First-principles data

r²SCAN run on Cr2N (Pbcn, orthorhombic) finished: heat of formation = -0.45 eV per atom; vs experiment: Cr2N (P-31m): formation enthalpy = -131.8 kJ/mol (298.15 K)
r²SCAN run on B33 ZrCo finished: heat of formation = -0.21 eV per atom; vs experiment: ZrCo (Pm-3m): formation enthalpy = -71.6 kJ/mol (298 K, direct synthesis calorimetry)